When Kurrol's salt (NaPO$_3$) (P2$_1$/c, monoclinic) is calculated with r2SCAN, the energy of formation is -2.40 eV/atom. In experiments on NaPO3 (phase not stated), the formation enthalpy is -288.6 kcal/mol, or -2.503 eV/atom (298 K). We ran r2SCAN on tetragonal Pt$_4$CuAu (P4/mmm, tetragonal) and found that its energy of formation is -0.03 eV/atom. When BaZnVF7 (P21/c) is calculated with r²SCAN+U, the energy of formation is -3.36 eV/atom. We ran r2SCAN on monoclinic Sr$_2$YAgS$_4$ (P2/m, monoclinic) and found that its energy of formation is -1.95 eV/atom. We ran r2SCAN on ScSe2 (C2/m) and found that its energy of formation is -1.54 eV/atom. When Cs3CaHg2Br9 (P-3m1) is calculated with r²SCAN+rVV10, the energy of formation is -1.52 eV/atom. We ran r²SCAN+U+rVV10 on triclinic Tl$_2$SrFeBr$_6$ (P$\bar{1}$, triclinic) and found that its energy of formation is -1.31 eV/atom. We ran r2SCAN on rhombohedral Tl$_2$PuTa$_3$O$_{12}$ (R$\bar{3}$m, rhombohedral) and found that its energy of formation is -2.53 eV/atom. We ran r²SCAN+rVV10 on tetragonal KIF (I4/mmm, tetragonal) and found that its energy of formation is -1.91 eV/atom. When cubic Hf$_2$MoPd (Fm$\bar{3}$m, cubic) is calculated with r2SCAN, the energy of formation is -0.41 eV/atom. We ran r2SCAN on tetragonal MgRh$_4$ (I4/m, tetragonal) and found that its energy of formation is -0.17 eV/atom. We ran r²SCAN+U on cubic Cr$_3$B$_7$O$_{13}$F (F$\bar{4}$3c, cubic) and found that its energy of formation is -2.51 eV/atom. We ran r2SCAN on CsPmMo2O8 (P-3m1) and found that its energy of formation is -2.59 eV/atom. When monoclinic CuSbS$_2$ (C2/c, monoclinic) is calculated with r2SCAN, the energy of formation is -0.29 eV/atom. Experiment gives CuSbS2 (Pnma) a formation enthalpy of -127 kJ/mol (at 298 K, by electromotive force measurements). We ran r²SCAN+U on cubic Cs$_2$InCrF$_6$ (Fm$\bar{3}$m, cubic) and found that its energy of formation is -2.86 eV/atom. When orthorhombic Sr$_3$PtP$_2$ (Pnma, orthorhombic) is calculated with r²SCAN+rVV10, the energy of formation is -1.16 eV/atom. When V3W2O12 (Pbcn) is calculated with r²SCAN+U, the energy of formation is -2.25 eV/atom. We ran r2SCAN on monoclinic YbBeH$_4$ (C2/c, monoclinic) and found that its energy of formation is -0.45 eV/atom. When Cu5Au (Cmmm) is calculated with r2SCAN, the energy of formation is -0.02 eV/atom. When Ni(NH3)2C2O4 (C2/c) is calculated with r²SCAN+U+rVV10, the energy of formation is -0.84 eV/atom. We ran r2SCAN on cubic TaMnFeGe (F$\bar{4}$3m, cubic) and found that its energy of formation is -0.08 eV/atom. When tetragonal Cs$_5$AsP$_4$S$_{12}$ (P4$_2$/m, tetragonal) is calculated with r²SCAN+rVV10, the energy of formation is -0.91 eV/atom. When triclinic Rb$_2$CuCr$_4$O$_{14}$·2H$_2$O (P$\bar{1}$, triclinic) is calculated with r²SCAN+U, the energy of formation is -1.57 eV/atom. When Na2Mn2OSe2 (I4/mmm) is calculated with r2SCAN, the energy of formation is -1.39 eV/atom.